Calculated properties

| Crystal | Space group | Case | Functional | Result | observed |
|---|---|---|---|---|---|
| ZrSe2 | R-3m | at 1 GPa | r2SCAN0 | theoretical energy band gap 1.68 eV | ZrSe2 (P-3m1) at ambient pressure: band gap 1.18 eV |
| Cd2MgSTe2 | P3m1, trigonal | - | HSE06 hybrid DFT | average volume per atom 31.0 Å³/atom | - |
| Ni2GeO4 | Fd-3m | - | HSE06 hybrid DFT | theoretical energy band gap 3.78 eV | - |
| ordered Hf0.25Ti0.75P | Pm-3m, cubic | - | HSE06 hybrid DFT | lowest zone-center optical phonon frequency (negative if imaginary) 104.3 cm⁻¹ | - |
| palmierite-type V2Ba3O8 | - | -1.5% biaxial strain parallel to (0001) | BLYP | average volume per atom 16.7 Å³/atom | unstrained V2Ba3O8 (R-3m): volume 15.88 Å³/atom (diffraction) |
| Sr2Sb2O2S3 | C2/m | +1.2% biaxial strain in the (001) plane | MACE-MPA-0 (machine-learned potential) | energy relative to the unstrained structure 1.792 meV/atom; mean in-plane normal stress in the tension-positive convention 1.053 GPa | - |
| TiLuNO2 | I2_12_12_1, orthorhombic | - | HLE17 | hole eff. mass (directional harmonic avg.) 0.896 m_0 | - |
| HfSi2C3 | Pmm2, orthorhombic | - | r2SCAN meta-GGA | formation enthalpy -0.18 eV per atom | - |